| crystal | symmetry | case | functional | remark | theoretical bandgap [eV] | lab value |
|---|---|---|---|---|---|---|
| CoAgCu2Al6 | P3m1 | +0.8% uniaxial strain along [0001] | GGA-PBEsol | - | 0.0 | - |
| ordered In₀.₅Ga₀.₅As | #156 | in the unit cell of InGaSb₂ | HSE | - | 0.0 | unstrained In0.5Ga0.5As (alloy, F-43m): band gap 0.75 eV |
| BaCO₃ | #160 | - | GGA-PBEsol | - | 4.5 | - |
| Ba2OI2 | Cmmm | -1% uniaxial strain along [010] | HSE06@PBE | - | 3.6 | - |
| ordered Ga₀.₇₅Al₀.₂₅N | #6 | -3% equibiaxial strain in (001), other strain components zero | HSE06@PBE | - | 4.2 | Ga0.75Al0.25N (alloy, P63mc): band gap 3.95 eV (film, 106 nm, 300 K, spectroscopic ellipsometry) |
| Tl₂Ga₂SSe₃ | #156 | pressure: 1.5 GPa | GW (G0W0 from PBE) | doubtful: the gap is so narrow that the bands may be crossed or inverted | 0.1 | - |
| Ag3AsS3 | C2/c | - | HSE06@PBE | - | 2.7 | Ag3AsS3 (R3c): band gap 2.0 eV (approximate) |
| ordered Cd₀.₅Zn₀.₅Se | #156 | - | WC | - | 0.6 | Cd0.5Zn0.5Se (alloy, F-43m): band gap 2.1 eV (experimental value quoted from Adachi's 2009 compilation) |